{"compound": "K₄AgAuBi₂", "space_group": "C2/m", "system": "-1% biaxial strain in the (100) plane", "method": "LAK", "orientationally averaged effective hole mass (harmonic average) [m0]": 1.288}
{"compound": "PbCdS2", "space_group": "P3m1", "system": "at 4 GPa", "method": "DFT-PBE", "remark": "doubtful", "orientationally averaged effective hole mass (harmonic average) [m0]": 0.725}
{"compound": "Ag3Sb", "space_group": "Pm-3m", "system": "at 5 GPa", "method": "PET-OMat-S (machine-learned potential)", "average volume per atom [Å^3/atom]": 18.6, "measured": "Ag3Sb (Pmm2) at ambient pressure: volume = 18.69 Å³/atom (diffraction)"}
{"compound": "In₃Ga₂AlN₆", "space_group": "Cm", "system": "+3.6% shear strain between [001] and [010]", "method": "MACE-MPA-0 (machine-learned potential)", "E(ε) − E(0) [meV/atom]": 3.312, "τ [GPa]": 2.173}
{"compound": "Al2PAs", "space_group": "P3m1", "method": "GFN1-xTB (tight binding)", "compression modulus [GPa]": 68}
{"compound": "Al3PAs2", "space_group": "I-4m2", "system": "-2.25% uniaxial strain along [100]", "method": "GFN1-xTB (tight binding)", "average volume per atom [Å^3/atom]": 21.3}
{"compound": "wurtzite aluminum antimonide", "space_group": "P6₃mc", "method": "r²SCAN+D3(BJ)", "theoretical smallest direct gap [eV]": 1.452, "measured": "AlSb (F-43m): smallest direct gap = 2.3 eV (300 K)"}
{"compound": "BaTiO3", "space_group": "Amm2", "method": "DFT-PBEsol", "formation enthalpy [eV atom⁻¹]": -3.19, "measured": "BaTiO3 (P4mm): formation enthalpy = -1659.8 kJ/mol (298 K)"}
{"compound": "MgCd₃S₂Se₂", "space_group": "P3m1", "method": "DFT-PBEsol", "average volume per atom [Å^3/atom]": 25.9}
{"compound": "InGaSb₂", "space_group": "P3m1", "system": "-1% biaxial strain in the (0001) plane", "method": "SevenNet-0 (machine-learned potential)", "average volume per atom [Å^3/atom]": 32.9}
{"compound": "Sr₃HfTi₂O₉", "space_group": "P-3m1", "system": "+3% biaxial strain in the (0001) plane, other dimensions held", "method": "DFT-PBEsol", "lowest zone-center optical phonon frequency (negative if imaginary) [cm^-1]": -128.1, "relative permittivity ε_r (electronic contribution, averaged over directions)": 5.660, "long-wavelength index of refraction (isotropic average)": 2.379, "birefringence n_∥ − n_⊥ relative to the optic axis": -0.034}
{"compound": "AlCu", "space_group": "R-3m", "method": "DFT-PBEsol", "average volume per atom [Å^3/atom]": 13.3, "measured": "AlCu (C2/m): volume = 14.03 Å³/atom (diffraction)"}
{"compound": "cubic K2SnBr6", "space_group": "Fm-3m", "method": "GLLB-SC", "remark": "doubtful", "orientationally averaged effective hole mass (harmonic average) [m0]": 1.259}
{"compound": "FeAlF₅", "space_group": "Immm", "system": "+2.25% uniaxial strain along [010], other dimensions held", "method": "DFT-PBEsol", "net magnetic moment μ [μB/atom]": 0.57}
{"compound": "TiSn₃S₄Se₄", "space_group": "C2/m", "system": "+2.4% uniaxial strain along [001]", "method": "PET-OMat-S (machine-learned potential)", "E(ε) − E(0) [meV/atom]": 2.655, "uniaxial stress (tension positive) [GPa]": 1.398}
{"compound": "α-quartz silica", "space_group": "P3₂21", "method": "AM05", "modulus of rigidity (Hill average) [GPa]": 42.07, "polycrystalline Young's modulus (Hill) [GPa]": 84.94, "elastic stiffness coefficient c11 [GPa]": 80.40, "elastic stiffness coefficient c12 [GPa]": -4.39, "elastic stiffness coefficient c13 [GPa]": 5.93, "measured": "shear modulus = 44.3 GPa (295 K, Voigt-Reuss-Hill average of measured elastic constants), Young's modulus = 75.8 GPa (quartz, single crystal, whisker, 2-10 micron), C11 = 86.83 GPa (α-quartz), C12 = 7 GPa (experiment quoted from Kushibiki et al.), C13 = 11.91 GPa (quartz, single crystal, constant electric field)"}
{"compound": "In₂NAs", "space_group": "P3m1", "method": "DFT-PBE", "density of states within about 0.2 eV of the Fermi energy [states/eV per atom]": 0.130}
{"compound": "CdZnSSe", "space_group": "Cm", "system": "+3% biaxial strain in the (010) plane", "method": "Stillinger-Weber (force field)", "E(ε) − E(0) [meV/atom]": 16.77, "mean in-plane stress σ_∥ (positive = tensile) [GPa]": 3.672}
{"compound": "Mg3Al2N4", "space_group": "C2/c", "system": "+3% uniaxial strain along [001], other dimensions held", "method": "DFT-PBE", "theoretical VBM–CBM gap [eV]": 2.44}
{"compound": "TiZr₃O₈", "space_group": "Pmm2", "system": "on the lattice of HfZr3O8", "method": "r²SCAN+D3(BJ)", "theoretical smallest direct gap [eV]": 2.904}
{"compound": "ScBi₂AlO₆", "space_group": "R3", "system": "+2% biaxial strain in the (0001) plane", "method": "DFT-PBE", "remark": "doubtful", "cell length c [angstrom]": 13.98, "out-of-plane strain normal to (0001) [%]": -0.722}
{"compound": "CdTe (cadmium telluride)", "system": "+1.2% biaxial strain in the (001) plane", "method": "SCAN", "E(ε) − E(0) [meV/atom]": 1.199, "mean in-plane stress σ_∥ (positive = tensile) [GPa]": 0.469}
{"compound": "ScBP₂", "space_group": "Amm2", "method": "DFT-PBEsol", "theoretical VBM–CBM gap [eV]": 0.00}
{"compound": "Hf₂Ti₂CN₃", "space_group": "Pmm2", "system": "+3% biaxial strain in the (010) plane, other dimensions held", "method": "PET-OMAD-S (machine-learned potential)", "E(ε) − E(0) [meV/atom]": 34.58, "mean in-plane stress σ_∥ (positive = tensile) [GPa]": 16.01}
{"compound": "In₂GaPAs₂", "space_group": "Imm2", "method": "DFT (LDA)", "remark": "doubtful: the gap is so narrow that the bands may be crossed or inverted", "theoretical smallest direct gap [eV]": 0.038}
{"compound": "Cs2HgSe", "space_group": "Fm-3m", "system": "on the lattice of Cs2HgTe", "method": "DFT-HSE06", "theoretical VBM–CBM gap [eV]": 2.21}
{"compound": "W₂MoGeSi₅", "space_group": "Cm", "method": "PET-OMAD-S (machine-learned potential)", "lowest zone-center optical phonon frequency (negative if imaginary) [cm^-1]": 156.2}
{"compound": "TiO₂ (titanium dioxide)", "space_group": "P3₂21", "system": "+2.4% biaxial strain in the (0001) plane", "method": "GFN1-xTB (tight binding)", "remark": "doubtful", "orientationally averaged effective hole mass (harmonic average) [m0]": 2.430, "measured": "unstrained TiO2 (anatase, I41/amd): hole mass = 0.8 m_e"}
{"compound": "Sn₂ZrSiGe₄", "space_group": "Cm", "system": "Cm order with 0% unlike pairs", "method": "PET-OMAD-S (machine-learned potential)", "average volume per atom [Å^3/atom]": 24.6}
{"compound": "Cd5SeTe4", "space_group": "R3m", "system": "-0.8% biaxial strain in the (0001) plane", "method": "DFT-PBEsol", "E(ε) − E(0) [meV/atom]": 1.172, "mean in-plane stress σ_∥ (positive = tensile) [GPa]": -0.601}
{"compound": "HfNbCN", "space_group": "P3m1", "method": "PET-OMat-S (machine-learned potential)", "remark": "without LO-TO splitting", "highest optical phonon frequency at Γ [cm^-1]": 695}
{"compound": "Ti₃AlC", "space_group": "Pm-3m", "system": "at 6 GPa", "method": "DFT-PBEsol", "unit-cell parameter a [angstrom]": 4.094, "crystal density [g/cm^3]": 4.419, "mean nearest-neighbour distance [angstrom]": 2.217, "shortest bond length from C to its first coordination sphere [angstrom]": 2.047, "maximum distance from C to its first-shell neighbors [angstrom]": 2.047, "relative volume variation [%]": -3.386, "measured": "Ti3AlC (perovskite, Pm-3m) at ambient pressure: a = 4.156 Å"}